Computed values

| crystal | space group | method | remark | calculated Eg [eV] | measured |
|---|---|---|---|---|---|
| HfZr2Se6 | P-3m1 | DD-r²SCANH with spin-orbit coupling | - | 0.95 | - |
| ZnAlON | Pca2_1 | HSE06+D3 | - | 3.77 | - |
| Mg2NbN3 | C2/m | DFT (r2SCAN) | - | 1.19 | - |
| Zn2SnSiAs4 | I-4 | r²SCANh | - | 1.51 | - |
| rhombohedral cadmium uranate | - | hybrid DFT (HSE06) | - | 3.68 | - |
| Mg5FeRh6 | Immm | DFT (r2SCAN) | - | 0.00 | - |
| TiSn2O4 | P4_2/mbc | hybrid DFT (HSE06) | - | 2.05 | optical gap = 1.5 eV (roughly, the onset of the photovoltage, at an unstated temperature, by surface photovoltage spectroscopy, on a powder) |
| Tb2Sn2O7 | Fd-3m | DFT (r2SCAN) | 4f levels left out | 3.61 | - |
| delafossite CuRhO2 | - | r²SCAN+U+rVV10 | - | 1.15 | optical gap = 1.9 eV (roughly, at an unstated temperature, by diffuse reflectance, on a powder) |
| NdSCl | P2_1/c | hybrid DFT (HSE06) | 4f levels left out | 3.63 | - |
| OsPS | P2_1/c | hybrid DFT (HSE06) | - | 1.66 | - |
| BaAl3Si | I4mm | r²SCAN+rVV10 | - | 0.00 | - |
| Bi6TeO12 | R-3 | HSE06+D3 | - | 3.68 | - |
| Ba8In8O19 | Cm | hybrid DFT (HSE06) | - | 2.54 | - |
| MgHgTe2 | I-42d | DD-RSH-CAM with spin-orbit coupling | - | 1.66 | - |
| Sc2Ti2O7 | C2/m | r²SCANh | - | 5.16 | - |
| CdAl4Sb4S | Cm | hybrid DFT (HSE06) | - | 1.84 | - |
| beta-silicon nitride | P6_3/m | GW (G0W0@r²SCAN) | - | 6.76 | Si3N4 (c (cubic), Fd-3m): band gap = 4.8 eV |
| Na3Co2SbO6 | C2/m | hybrid DFT (HSE06) | - | 3.16 | - |
| lithium oxide | Fm-3m | hybrid DFT (HSE06) | - | 6.65 | band gap = 8.0 eV (single crystal) |
| ZrTa2C | P4/nmm | DFT (r2SCAN) | - | 0.00 | - |
| tungsten ditelluride | R3m | HSE06+D3 | - | 1.07 | WTe2 (1T' monolayer, Pmn21): band gap = 0.06 eV (monolayer, film, doped, ARPES) |
| MnTi2S6 | P-31m | DFT (r2SCAN) | - | 0.33 | - |
| Ga2GeSe | P-4m2 | r²SCAN+rVV10 | - | 0.49 | - |
| FePSe | P2_1/c | DFT (r2SCAN) | - | 0.29 | - |
| δ-aluminum oxyhydroxide | Pmn2_1 | DD-r²SCANH | - | 9.95 | - |
| ZnInCl3 | P1 | rev-vdW-DF2 | - | 3.13 | - |
| B1 potassium hydride | - | DFT (r2SCAN) | - | 3.88 | - |
| Rb3CuTe2 | R-3c | r²SCAN+rVV10 | - | 2.19 | - |
| Ba3(AsO4)2 | R-3m | hybrid DFT (HSE06) | - | 6.28 | - |
| YCuTe2 | P2/m | hybrid DFT (HSE06) | - | 0.78 | YCuTe2 (low-temperature trigonal, P-3m1): band gap = 0.6 eV (ceramic) |
| chalcopyrite-type CuPN2 | - | DD-r²SCANH with spin-orbit coupling | - | 3.53 | - |